Simulation summary

PBEsol gives Ni a density of states within about 0.2 eV of the Fermi level of 1.648 states/eV per atom, a mean Fermi velocity of 2.845 10⁵ m/s, a spin polarisation near the Fermi level of -79.27 %, a largest spin moment on one atom of 0.616 μB and an energy relative to the bcc structure of -104.1 meV/atom. Experiment gives Ni (Fm-3m) an ordered moment of 0.62 μB (for Ni, neutron scattering).
r²SCAN gives AuCu3-type YIn3 in Pm-3m a density of 7.310 g/cm³, a mean distance to the nearest neighbour of 3.265 Å, a lattice constant a of 4.617 Å and a mean distance from the Y site to its 12 nearest neighbours of 3.265 Å. In experiments on YIn3 (Pm-3m), a = 4.592 Å (experimental value quoted from Havinga et al. 1970).
MACE-MPA-0+D3(BJ) (machine-learned potential) gives BiAlO3 in R32 a volume of 12 Å³ per atom.
SCAN gives orthorhombic ordered Sn₀.₅Ge₀.₅Se in Pmn2₁ (-0.8% biaxial strain in the (010) plane) an electron effective mass of 0.22 electron masses.
PBE predicts that trigonal AlMoN₂ in P3m1 has a bulk modulus of 207 GPa.
r²SCAN gives orthorhombic Ni₃Pd₂RuSi₃ in Amm2 a density of states within about 0.2 eV of the Fermi level of 0.440 states/eV per atom.
LDA+U predicts that a sheet of MnBi2Te4 has an electron affinity of 4.2 eV.
PET-OMat-S (machine-learned potential) gives TiAl3-type Pd₃V (-2.4% biaxial strain in the (001) plane) an energy relative to the unstrained cell of 13.83 meV/atom and a mean in-plane stress, positive in tension of -6.676 GPa.
RPBE predicts that orthorhombic MnGeSSe in Pmn2₁ has a density of states within about 0.2 eV of the Fermi level of 0.118 states/eV per atom, a spin polarisation near the Fermi level of 5.60 % and a largest spin moment on one atom of 4.231 μB.
SevenNet-l3i5 (machine-learned potential) predicts that Be2Ti in Fd-3m (at 9 GPa) has a bulk modulus of 160 GPa.
PBEsol gives tetragonal PbHfBa₂O₆ in I4/m a mean electronic relative permittivity of 5.272, a long-wavelength refractive index (mean over directions) of 2.296, a birefringence (extraordinary less ordinary index) of 0.023 and a lowest optical phonon at the zone centre (negative if imaginary) of 21.20 cm⁻¹.
r2SCAN+D4 predicts that rhombohedral InBi₃S₃Se₃ in R3m has an electron effective mass of 0.19 electron masses.
HSE06@PBE predicts that tetragonal ordered ZnS₀.₅Se₀.₅ in P4̄m2 (-2.4% biaxial strain in the (001) plane) has a calculated smallest direct gap of 2.739 eV.
HSE06@PBE predicts that monoclinic ordered Cd₀.₈₇₅Hg₀.₁₂₅S in Cm has a calculated band gap of 1.9 eV.
PBEsol gives orthorhombic NbTa₂PO₁₀ in Pmm2 a density of 6.726 g/cm³, a mean distance to the nearest neighbour of 1.802 Å, a lattice constant a of 3.647 Å, a lattice constant b of 7.245 Å, a lattice constant c of 6.033 Å and a mean distance from the P site to its 5 nearest neighbours of 1.719 Å.
PET-OMat-S (machine-learned potential) gives Fe2CoNiB2 in Pma2 (+0.5% biaxial strain in the (001) plane) a volume of 9 Å³ per atom.
PBE gives AgAlPt3O8 in R3m an electron effective mass of 1.08 electron masses.
PBEsol gives K4CdP2 in R-3m (+1.6% uniaxial strain along [11-20]) a volume of 35 Å³ per atom.
PET-OMat-S+D3(BJ) (machine-learned potential) gives trigonal ordered Ga₀.₅Al₀.₅Sb in P3m1 (+0.5% uniaxial strain along [1-100]) (remark: without LO-TO splitting) a highest zone-center phonon of 318 cm⁻¹.
GFN1-xTB (tight binding) predicts that orthorhombic ordered W₀.₂₅Mo₀.₇₅Se₂ in Pmm2 (remark: doubtful: it relaxed to a cell whose proportions differ from the given one's by over 8%) has an electron effective mass of 1.10 electron masses.
PBEsol gives TiTaCo2Al8 in Imm2 a calculated band gap of 0.0 eV.
PBEsol gives orthorhombic Mg₃PAs in Pmm2 (+2% biaxial strain in the (001) plane) a lattice constant a of 4.316 Å, a lattice constant b of 4.421 Å, a lattice constant c of 6.130 Å, a density of 2.539 g/cm³, a mean distance to the nearest neighbour of 2.631 Å and a shortest distance from P to its first shell of neighbours of 2.606 Å.
PBE0 gives monoclinic GeSi₂ in C2/m (+2.4% uniaxial strain along [100]) a calculated band gap of 1.6 eV.
MACE-MPA-0 (machine-learned potential) gives tetragonal Co₁₀B₄CTe in I422 (-3% biaxial strain in the (001) plane) a volume of 9 Å³ per atom.
LDA gives orthorhombic MnZnTe₂ in Pmmm (+0.75% biaxial strain in the (010) plane) a density of states within about 0.4 eV of the Fermi level of 0.423 states/eV per atom, a largest spin moment on one atom of 3.713 μB, an energy relative to the unstrained cell of 0.827 meV/atom and a mean in-plane stress, positive in tension of 0.845 GPa.
rVV10 predicts that 1T-ZrSe₂ in P3̄m1 has a shear modulus (Hill average) of 22.60 GPa, a Young's modulus (Hill average) of 55.91 GPa, an energy relative to the P21/c structure of -88.44 meV/atom and a Poisson's ratio (Hill average) of 0.237.
LDA predicts that monoclinic Ni₅S₈ in C2/m (remark: doubtful: it includes the strain energy of another functional's geometry) has a formation energy of -0.5 eV per atom.
PBEsol predicts that hexagonal ordered KCd₀.₅Zn₀.₅P in P6̄m2 (on the lattice of K2CdZnAs2) has a bulk modulus of 23 GPa.
LDA gives monoclinic Ta₂Nb₂AsBi₃ in C2 (+2% biaxial strain in the (001) plane) a lattice constant a of 5.322 Å, a lattice constant b of 12.45 Å, a lattice constant c of 5.161 Å, a density of 12.14 g/cm³, a mean distance to the nearest neighbour of 2.721 Å and a shortest distance from Bi to its first shell of neighbours of 2.778 Å.
PBEsol gives cubic Co₄NbTi in F4̄3m (+1.2% biaxial strain in the (111) plane) a volume of 12 Å³ per atom.
GW (G0W0@PBE) predicts that orthorhombic ordered Mg₀.₅Zn₀.₅O in Pmn2₁ has a calculated smallest direct gap of 3.601 eV. In experiments on Mg0.5Zn0.5O (alloy, P63mc), the band gap is 4.5 eV (film).
RPBE predicts that Re3MoO12 in P4/mmm (remark: doubtful: it includes the strain energy of another functional's geometry) has a formation energy of -1.6 eV per atom.